Calculated properties

Formula	Space group	Case	Theory	Calculated smallest direct gap [eV]	experiment
CdPSb	No. 5	(100) facet, 8.8 Å film	HSE06 hybrid DFT	1.206	-
O6SrW2	No. 12	(010) facet, 17.6 Å film	v2-sregTM	1.616	-
Br6CdInTl	No. 149	-	HSE06 hybrid DFT	3.491	-
BaCaLi2P2	No. 164	-	r2SCAN+SOC	1.370	-
Ag3Cd2BiO6	C2/m	(010) surface, 5.1 Å film	HSE06 hybrid DFT	1.232	-
C2HfSi	No. 26	-	r2SCAN meta-GGA	0.678	-
HfS6Zr2	No. 162	two-dimensional structure, 3 layers	HSE06+D3	2.436	-
BeCs4P2	No. 166	(11-20) facet, 6.0 Å film	HSE06 hybrid DFT	0.923	-
Cd2Se3Zn	No. 44	-	TASK	2.120	Cd2Se3Zn (alloy, P63mc): band gap = 1.99 eV (295 K, photoluminescence)
BaO8TiV2	No. 12	-	DFT-LDA	2.385	-
S2TeZn3	No. 186	(10-10) facet, 10.3 Å film	HSE06 hybrid DFT	1.277	-
O4SiTi	No. 113	(100) facet, 10.9 Å film	r2SCAN+D3(BJ)-ATM	2.271	-
AsB3PSb	No. 8	-	r2SCAN meta-GGA	1.244	-
As2GaK2Li	No. 64	(110) facet, 14.4 Å film	PBEsol+D3(BJ)	0.936	-
BGaNP	No. 12	two-dimensional structure, 1 layer	HISS+SOC	3.557	-
La2O7Ti2	No. 12	(110) facet, 11.6 Å film	HISS	6.150	bulk La2O7Ti2 (layered perovskite, P21): band gap = 4.05 eV (powder, UV-Vis diffuse reflectance)